Calculated properties

DFT-LDA run on Li5InO4 (P2/m) (remark: doubtful) finished: hole mass (harmonic mean over directions) = 1.799 m_e
evGW0@r2SCAN run on Ag3PS4 (Pmn2_1), -1% biaxial strain in the (100) plane finished: calculated band gap = 2.31 eV [experimental value: unstrained Ag3PS4 (Pmn21): optical gap 2.43 eV (at room temperature, by diffuse reflectance)]
PET-MAD-S 1.6 (machine-learned potential) run on SnPtCuSc (F-43m) finished: energy of formation = -0.71 eV per atom
r²SCAN run on Ni2B (P6_3/mmc) finished: density of states within about 0.2 eV of the Fermi level = 0.617 states/eV per atom
HSE run on GaN (P4_2/mnm) finished: calculated band gap = 3.22 eV [experimental value: GaN (phase not stated): band gap 3.4 eV (direct, approximate)]
PET-OMAD-S (machine-learned potential) run on BaSn2Te3 (P-3m1) finished: volume = 34.9 Å³ per atom
HSE run on Zn5Se4Te (I-4m2), -1% biaxial strain in the (100) plane finished: calculated smallest direct gap = 1.998 eV, energy relative to the unstrained cell = 1.717 meV/atom, mean in-plane stress, positive in tension = -1.141 GPa
r²SCAN run on YLaRbKTe4 (P2/m) finished: mean electronic relative permittivity = 5.612, long-wavelength refractive index (mean over directions) = 2.369
vdW-DF2 run on B4N3P (Cm) finished: volume = 7.6 Å³ per atom
GGA-PBEsol run on ZnCa2O3 (Immm) finished: calculated band gap = 1.17 eV
r2SCAN+D3(BJ) run on GaS (R-3m) finished: density = 3.930 g/cm³, mean distance to the nearest neighbour = 2.329 Å, lattice constant a = 3.586 Å, lattice constant c = 23.17 Å, shortest distance from Ga to another atom = 2.329 Å [experimental value: a = 3.605, c = 23.45 Å (3-layer polytype, powder X-ray diffraction); GaS (hexagonal, P63/mmc): density 3.75 g/cm³]
r²SCAN run on BiKCsF6 (P3m1) finished: density of states within about 0.2 eV of the Fermi level = 0.511 states/eV per atom
PET-OMat-S (machine-learned potential) run on ScPdPtZn (F-43m) finished: lowest optical phonon at the zone centre (negative if imaginary) = 92.36 cm⁻¹
GGA-PBEsol run on Zn2PCl2 (C2/m), on the lattice of Hg2PCl2 finished: lowest optical phonon at the zone centre (negative if imaginary) = -66.02 cm⁻¹, mean electronic relative permittivity = 5.818, long-wavelength refractive index (mean over directions) = 2.412
HSE run on WV6Ge (Pm-3) finished: volume = 13.5 Å³ per atom
r²SCAN run on AlGa3N4 (P-43m), -0.8% uniaxial strain along [001] finished: energy relative to the unstrained cell = 0.407 meV/atom, uniaxial stress, positive in tension = -1.339 GPa